Simulation summary

compound & space group & case & theory & result & observed \\
\hline
NbTcO6 & P1 & - & vdW-DF-cx & V/N 13.2 Å^3/atom & - \\
NaScTe$_2$ & #166 & - & r2SCAN+rVV10, harmonic & frequency of the lowest-lying optic mode at the Brillouin-zone centre (r²SCAN, imaginary taken as negative) 95 cm⁻¹; max. phonon frequency at q = 0 (r2SCAN, without NAC) 249 cm⁻¹; minimum r2SCAN phonon frequency at cell-doubling zone-boundary points (negative if imaginary) 36 cm⁻¹; wavenumber of the largest imaginary mode at the r²SCAN level (written as negative, 0 if absent) 0 cm⁻¹; maximum phonon frequency (r2SCAN) 258 cm⁻¹; average phonon frequency (r2SCAN) 127 cm⁻¹ & - \\
Cd(IO3)2 & P212121 & - & r2SCAN+D4 & V/N 15.6 Å^3/atom & volume 15.86 Å³/atom (diffraction) \\
TaHS & #164 & - & r2SCAN & V/N 13.8 Å^3/atom & - \\
NaAlS$_2$ & #166 & - & r2SCAN & r2SCAN high-frequency relative permittivity 4.76 & - \\
NaTaO$_3$ & #161 & - & evGW0 & computed E$_{gap}$ 5.11 eV & NaTaO3 (perovskite, Pnma): band gap 4.0 eV (powder, diffuse reflectance) \\
MoB & #62 & - & r2SCAN & V/N 10.3 Å^3/atom & MoB (I41/amd): volume 10.23 Å³/atom (diffraction) \\
YZnPS & #186 & temperature: 300 & Boltzmann equation in PET-MAD, on a structure that the potential relaxed and DFT didn't & wave-like tunneling fraction of κ$_L$ at room temperature from the Boltzmann transport equation with a machine learning potential 1 %; four-phonon scattering rate normalized to the total rate for heat-carrying phonons at room temperature (BTE with MLP force constants) 6 %; κ-weighted median phonon MFP (MLIP, BTE, 300 K) 73.0 nm & - \\
AlTiO3I & R-3, no. 148 & - & r2SCAN & V/N 21.1 Å^3/atom & - \\
BaIn$_2$H$_2$ & #164 & - & HSE06 with spin-orbit coupling & signed inversion gap at the HSE06 level (positive if normal, negative if inverted) 0.29 eV; E$_g$ (HSE06+SOC) 0.00 eV; topological gap (HSE06) 0.00 eV & - \\
LiAsTe$_2$ & #166 & - & DD-RSH-CAM with spin-orbit coupling & computed difference between the lowest direct and fundamental band gaps (E$_{dir}$ − E$_g$) in DD-RSH-CAM 0.31 eV & - \\
Ti3InN & Pm-3m & - & r2SCAN & formation energy per atom -0.98 eV/atom & - \\
AgBiHgI$_6$ & #149 & - & r2SCAN+rVV10 & computed E$_{gap}$ 1.28 eV & - \\
Dy$_2$NiAs$_2$ & #194 & element: Ni & PBEsol, harmonic & PBEsol frequency of the lowest zone-center optical mode (imaginary given as negative) -14 cm⁻¹; ω$_{max}$(Γ) (PBEsol, no NAC) 264 cm⁻¹; lowest phonon frequency at cell-doubling q-points (PBEsol, negative if imaginary) 14 cm⁻¹; maximum phonon frequency (PBEsol) 278 cm⁻¹ & - \\
ZnBe$_2$N$_2$ & #166 & - & r2SCAN & calculated density 4.17 g/cm^3; energy above the convex hull of competing phases 111 meV atom⁻¹; cohesive energy E$_c$ 4.44 eV/atom & - \\
NbOs$_3$ & #221 & - & anisotropic Eliashberg theory in PBEsol & T$_c$ obtained by solving the anisotropic Eliashberg equations 8.6 K & - \\